Compound; Symmetry; Case; measured; Functional; Remark; Result
B2 TiRu; -; +0.75% [111] uniaxial strain; unstrained TiRu (Pm-3m): volume = 14.42 Å³/atom (diffraction); SCAN; -; average volume per atom 14 Å³/atom
K2MnGeF6; R-3; +2% biaxial strain in the (0001) plane; -; DD-RSH-CAM; -; largest on-site spin moment 4.720 μ_B
Pt3Ag; Pmm2; -; Pt3Ag (Pm-3m): volume = 14.83 Å³/atom (diffraction); HSE06 hybrid DFT; -; average volume per atom 16 Å³/atom
ScCu2Zn; P4/mmm; -; -; BEEF-vdW; -; average volume per atom 15 Å³/atom
bismuth-IV; Cmce, No. 64; -; Bi (phase not stated): band gap = 0.8 eV (monolayer, planar honeycomb bonded to SiC(0001), topologically nontrivial gap); HSEsol+SOC; -; calculated bandgap 0.0 eV
cubic perovskite lead metastannate; -; -; -; DFT-LDA; doubtful; directional harmonic mean hole mass ⟨1/mh*⟩⁻¹ 1.496 m₀
rhombohedral ordered Cs0.75K0.25F; R3m, No. 160; -; -; DFT (PBEsol); -; heat of formation -2.6 eV atom⁻¹
hexagonal FGT; P6_3/mmc, No. 194; -; ordered moment = 1.625 μB (for Fe, saturation moment per Fe at 0 K); rVV10+SOC; -; "electronic density of states near the Fermi level (within about 0.4 eV) 0.836 states/eV per atom; largest on-site spin moment 2.426 μ_B; largest absolute orbital contribution to an atom's magnetic moment 0.087 μ_B"
cubic SrWF6; Fm-3m, No. 225; -; -; MS-B86bl; -; calculated bandgap 0.0 eV
Ca2Al2Se5; P-3m1; -; -; PBEsol+D3(BJ); -; heat of formation -1.3 eV atom⁻¹
wolframite-type nickel molybdate; -; (001) in-plane biaxial strain of -3%, no out-of-plane cell relaxation; unstrained NiMoO4 (C2/m): ordered moment = 1.45 μB (for Ni, 1.5 K, neutron powder diffraction); r2SCAN meta-GGA; -; "largest on-site spin moment 1.593 μ_B; total energy per atom referenced to zero strain 25.37 meV atom⁻¹; mean in-plane stress (negative in compression) -13.30 GPa"
monoclinic La4FeCuCo2Ge8; Cm, No. 8; pressure: 2.5 GPa; -; HSE06 hybrid DFT; -; average volume per atom 19 Å³/atom
tetragonal Mn2CuPdNi2; P4/mmm, No. 123; pressure: 4 GPa; -; HSE06 hybrid DFT; -; magnetization M 1.7 Bohr magnetons per atom
montroydite (mercuric oxide); -; -2.4% uniaxial deformation along [010], cell otherwise fixed; -; r2SCAN+D3(BJ); doubtful; directional harmonic mean hole mass ⟨1/mh*⟩⁻¹ 1.237 m₀
orthorhombic TaZr3Co4; Pmmm, No. 47; -; -; DFT (PBEsol); -; "D_calc 9.497 g/cm3; average nearest-neighbor distance ⟨dNN⟩ 2.611 angstrom; a-axis lattice constant 3.064 angstrom; cell length b 4.357 angstrom; unit-cell edge length c 9.041 angstrom; ⟨d⟩ from the Ta site to its 8 NNs 2.589 angstrom"
Sr2Pt3ZnGe4; P-4m2; -; -; MS1; -; electronic density of states near the Fermi level (within about 0.2 eV) 0.404 states/eV per atom
monoclinic BaPtP6; C2/m, No. 12; -; -; TASK; -; electron effective mass 0.31 m₀
CuAu-type copper indium sulfide; -; biaxial ε∥ = +0.8%, (001) plane; unstrained CuInS2 (chalcopyrite, I-42d): refractive index = 2.6; r2SCAN meta-GGA; -; "strong optical absorption onset E_onset at 10 μm⁻¹ 1.894 eV; optical reflectance for 589 nm light 25.80 %; refractive index at 589 nm 2.865; k (589 nm) 0.711; refractive index at 193 nm 2.066; k (193 nm) 1.955"
W4IrPt3; Fmm2; -1.6% uniaxial strain along [010]; -; BEEF-vdW; -; electronic density of states near the Fermi level (within about 0.2 eV) 0.556 states/eV per atom
rhombohedral TaVCo3Cu; R3m, No. 160; -; -; SOGGA11; -; average volume per atom 13 Å³/atom
Au2WSe; R-3m; -; -; DFT (PBEsol); -; "elastic stiffness c13 133.6 GPa; elastic stiffness c33 142.0 GPa; elastic stiffness c44 63.93 GPa; Poisson's ratio (Voigt–Reuss–Hill average) 0.412; longitudinal sound speed in the polycrystalline material 3.483 km/s; vt (polycrystal) 1.347 km/s"
orthorhombic Mg2Zn3S2Se3; Imm2, No. 44; -; -; r2SCAN meta-GGA; -; electron effective mass 0.19 m₀
monoclinic C6H8N2O2; P2_1/c, No. 14; -; -; r2SCAN+D3(BJ)-ATM; -; calculated lowest direct bandgap 2.511 eV
Mg2Ni3Si; R-3m; -3% uniaxial strain along [0001]; -; PET-MAD-S 1.6 (machine-learned potential); -; "total energy per atom referenced to zero strain 9.316 meV atom⁻¹; uniaxial stress (tension positive) -7.736 GPa"
tetragonal Fe4MnCoPt4Ni2; P4mm, No. 99; -; -; HSE06 hybrid DFT; doubtful: the cell isn't fully relaxed; average volume per atom 14 Å³/atom
monoclinic Nb2HfO6; C2/c, No. 15; -; -; MACE-MPA-0 (machine-learned potential); -; bulk modulus 135 GPa
tetragonal MoRh8; I4/mmm, No. 139; (001) in-plane biaxial strain of -3%, no out-of-plane cell relaxation; -; GFN1-xTB (tight binding); -; "total energy per atom referenced to zero strain 35.38 meV atom⁻¹; mean in-plane stress (negative in compression) -14.34 GPa"
triclinic copper metavanadate; P-1, No. 2; (001) in-plane biaxial strain of -2.4%, no out-of-plane cell relaxation; CuV2O6 (P-1): ordered moment = 0.72 μB (for Cu, assuming one of two possible magnetic structures, extrapolated to 0 K, by neutron diffraction, on a powder); rMS-RPBEl; -; largest on-site spin moment 0.642 μ_B
trigonal Cs2NaFeI6; P-3m1, No. 164; -; -; r2SCAN meta-GGA; -; magnetization M 0.5 Bohr magnetons per atom
trigonal MgPd3Cu2; P-3m1, No. 164; -; -; DFT-LDA; -; calculated bandgap 0.0 eV
cubic perovskite calcium stannate; Pm-3m, No. 221; -; -; DFT (PBEsol); -; calculated lowest direct bandgap 2.731 eV
tetragonal Sr2MnMoO6; I4/m, No. 87; -; -; vdW-DF-cx; doubtful; magnetization M 0.2 Bohr magnetons per atom